compound & space group & case & functional & remark & result & experiment \\
\hline
MgZn4Se5 & I-4 & - & LDA & - & cell volume per atom 22.4 Å^3/atom & - \\
TiNi4Ga & Cmmm & - & PBEsol & - & K0 190 GPa & - \\
Ga2AlBN4 & P-42m & under biaxial strain of +1.5% in the (001) plane & r2SCAN & - & a-axis length 4.317 Å; lattice parameter c 4.190 Å; theoretical density 4.961 g cm⁻³; mean distance to the closest neighbouring atom 1.757 Å; minimum first-shell coordination distance d_min of B 1.655 Å; longest B–neighbour distance in the first coordination sphere 1.655 Å & - \\
Ca2Zr3O8 & C2/m & - & rigid-ion Morse (force field) & - & cell volume per atom 14.6 Å^3/atom & - \\
LaTiNi2Zn & I-4m2 & - & HSE06 & - & cell volume per atom 17.5 Å^3/atom & - \\
MgBeZnSe3 & P3m1 & - & r²SCAN+rVV10 & - & cell volume per atom 21.8 Å^3/atom & - \\
Ir2PtCu2Al3 & Cmm2 & - & HSE12s & - & cell volume per atom 13.5 Å^3/atom & - \\
Zn2PbO4 & Fd-3m & - & HSE06 & - & cell volume per atom 12.2 Å^3/atom & - \\
ZnSiSbAs & I212121 & - & r2SCAN & - & harmonic mean of the directional hole effective masses 0.137 m₀; highest zone-center phonon frequency of the computed cell 366.6 1/cm; enthalpy of mixing ΔH_mix from the I-42d end members ZnSiAs2 and ZnSiSb2 36.05 meV per atom & - \\
MoCo4Rh2Ga & P4/mmm & - & r2SCAN & - & DOS near EF (about ±0.4 eV) 0.964 states/eV per atom; highest zone-center phonon frequency of the computed cell 262.3 1/cm; enthalpy of mixing ΔH_mix from the P4/mmm end members MoRh6Ga and MoCo6Ga 32.98 meV per atom & - \\
Ti3Cu4 & I4/mmm & - & HISS & - & net spin moment 0.09 μ_B/atom & - \\
RbAuICl & Cm & with the lattice vectors of KAuICl & G0W0+BSE & - & binding energy Eb of the lowest-energy direct exciton 2.059 eV; n_BSE(589 nm) 1.702 & - \\
BaMgAsBr & P4/nmm & - & vdW-DF2 & - & C13 18.97 GPa; C33 41.48 GPa; C44 9.64 GPa; Poisson's ratio (Hill) 0.313; vL (polycrystal) 3.333 km/s; polycrystalline shear wave velocity 1.740 km/s & - \\
V5Pd & Cmmm & [001] axis strained uniaxially by -2.25% & MEAM (force field) & doubtful: it relaxed to a cell whose proportions differ from the given one's by over 8% & cell volume per atom 14.1 Å^3/atom & - \\
BeZn3SeS3 & Pmm2 & - & DD-r²SCANH & - & theoretical Eg 4.16 eV & - \\
Y2S3 & R-3c & - & SevenNet-0 (machine-learned potential) & - & cell volume per atom 25.7 Å^3/atom & Y2S3 (P21/m): volume = 23.57 Å³/atom (293 K, diffraction) \\
Zr3C & Immm & - & MACE-MPA-0 (machine-learned potential) & - & formation energy from the elements -0.41 eV per atom & - \\
columbite-type MgNb2O6 & - & - & r²SCAN+D3(BJ) & doubtful: it includes the strain energy of another functional's geometry & formation energy from the elements -3.01 eV per atom & formation enthalpy = -2576 kJ/mol (powder, DSC heat of reaction of MgO with Nb2O5) \\
HgLaScCd & F-43m & - & HSE03 & without LO-TO splitting & highest Γ-point phonon frequency 140 1/cm & - \\
CaSnSSe & Pmm2 & - & PET-MAD-S 1.6 (machine-learned potential) & - & lowest zone-center optical phonon frequency (negative if imaginary) 17.32 1/cm & - \\
Cd3Ga3Sb3SeS2 & Cm & - & MACE-MPA-0 (machine-learned potential) & - & K0 46 GPa & - \\
Al3P2Sb & I-4m2 & with the lattice vectors of Al3P2As & PBEsol & - & lowest zone-center optical phonon frequency (negative if imaginary) 57.87 1/cm & - \\
Sr2ZnAl3 & Cm & - & HSE06 & - & theoretical Eg 0.00 eV & - \\
LaLu3N2Se2F2 & Cm & - & HSE12 & - & theoretical Eg 2.80 eV & - \\
Zr2CO & R-3m & external pressure of 6 GPa & LDA & - & DOS near EF (about ±0.2 eV) 0.287 states/eV per atom; average Fermi velocity 7.077 10⁵ m/s & - \\
HgCd4SSe4 & R3m & - & r²SCAN+rVV10 & - & formation energy from the elements -0.64 eV per atom & - \\
BaCuInSn & R3m & - & PBEsol & - & formation energy from the elements -0.34 eV per atom & - \\
V3Ta2TiC6 & P4mm & - & SevenNet-0 (machine-learned potential) & - & K0 308 GPa & - \\
Lu2Si2O7 & Fd-3m & - & HLE17 & doubtful & harmonic mean of the directional hole effective masses 1.761 m₀ & - \\
HgCdSTe & R3m & - & PET-OMAD-S (machine-learned potential) & - & Hill-averaged shear modulus GH 12.38 GPa; Young's modulus E in the Hill approximation 34.07 GPa; C11 67.36 GPa; C12 35.32 GPa; C13 31.81 GPa; C33 80.35 GPa & - \\
ZrAuAl & P-6m2 & - & rev-vdW-DF2 & - & lowest zone-center optical phonon frequency (negative if imaginary) 97.57 1/cm & - \\
V3B4 & Immm & [100] axis strained uniaxially by +2% & PBEsol & - & theoretical Eg 0.00 eV & - \\